K2SiP2 in Ibam | DD-r2SCANH | calculated bandgap: 2.56 eV
orthorhombic K-Sn-Bi compound K2SnBi2 in #72 | HSE06 | calculated bandgap: 0.69 eV
trigonal KAlMo2O8 (potassium aluminum molybdenum oxide) in #164 | HSE06 | calculated bandgap: 5.42 eV
tetragonal BaCu2Se2 (barium copper selenide) in #139 | HSE06 | calculated bandgap: 1.22 eV [measured: BaCu2Se2 (Pnma): optical gap 1.8 eV (roughly, at room temperature, by optical transmission and diffuse reflectance, on a polycrystal)]